Calculated properties

## NbCo5 (space group F-43m), at 6 GPa
r²SCAN+rVV10 results
magnetic moment: 1.2 μB per atom

## ZrSn2S4Te2 (space group P3m1, trigonal)
HSE06 hybrid DFT results
remark: doubtful: it includes the strain energy of another functional's geometry
enthalpy of formation: -0.6 eV atom⁻¹

## AcLu3O4Se2 (space group Cm)
DFT (PBEsol) results
polycrystalline shear wave velocity: 2.509 km s⁻¹
Debye temperature from elastic constants: 320.3 K
direction-averaged hole mass mh (harmonic mean): 0.742 m_e

## intermetallic CaZrIr2 (space group P4/mmm, tetragonal)
HSE06 hybrid DFT results
mean atomic volume: 19 Å3/atom

## RbAsCl3F (space group P1)
DFT (PBEsol) results
lattice parameter along the a axis: 5.116 angstrom
b: 5.239 angstrom
ρ_calc: 2.633 g/cm³
mean NN distance: 2.320 angstrom

## rubidium barium tin iodide (Rb2BaSnI6) (space group R3, rhombohedral)
rev-vdW-DF2 results
effective mass of electrons: 0.84 m_e

## B1 YN, uniaxial strain ∥ [001]: +1.5%
HISS results
mean atomic volume: 15 Å3/atom
measured: unstrained YN (Fm-3m): volume = 14.50 Å³/atom (diffraction)

## CaAl2Si2-type BaMg2As2 (space group P-3m1)
HSE06 hybrid DFT results
remark: doubtful: it includes the strain energy of another functional's geometry
ΔE relative to I4/mmm: -36.20 meV/atom

## CsCl-type LaIn
HSE06 hybrid DFT results
calculated electronic band gap: 0.0 eV

## barium zinc gallium germanide (BaZnGa2Ge) (space group I-4m2, tetragonal)
DFT (PBEsol) results
mean atomic volume: 22 Å3/atom

## intermetallic Ag5Cu (space group P4/mmm, tetragonal)
DFT (PBEsol) results
DOS within ~0.2 eV of EF: 0.275 states/eV per atom
direction-averaged Drude plasma frequency: 8.799 eV
ωp (basal plane): 8.858 eV
c-axis Drude plasma frequency: 8.680 eV
product of resistivity and electron mean free path, averaged over directions: 8.303 10⁻¹⁶ Ω m²
basal-plane resistivity scaling figure of merit (ρ0λ): 8.049 10⁻¹⁶ Ω m²

## magnesium beryllium selenide (Mg3BeSe4) (space group P-43m, cubic)
PET-OMAD-S (machine-learned potential) results
enthalpy of formation: -1.1 eV atom⁻¹

## In3Al2N4As (space group R3m), -1% biaxial strain in the (10-10) plane
DFT (PBEsol) results
mean atomic volume: 15 Å3/atom

## calcium zinc aluminum silicide (CaZn2AlSi) (space group Imm2, orthorhombic)
PET-OMat-S (machine-learned potential) results
enthalpy of formation: -0.3 eV atom⁻¹

## calcium gold silicide (CaAu3Si) (space group I4mm, tetragonal)
HSE06 hybrid DFT results
remark: doubtful: it relaxed to a cell whose proportions differ from the given one's by over 8%; without LO-TO splitting
ω_max(Γ): 343 1/cm

## BeSe (space group P42/mnm)
r2SCAN meta-GGA results
orientationally averaged electronic relative permittivity εr,∞: 5.344
orientationally averaged refractive index in the long-wavelength limit: 2.312
optical birefringence (extraordinary minus ordinary): -0.028
measured: BeSe (F-43m): electronic permittivity = 6.1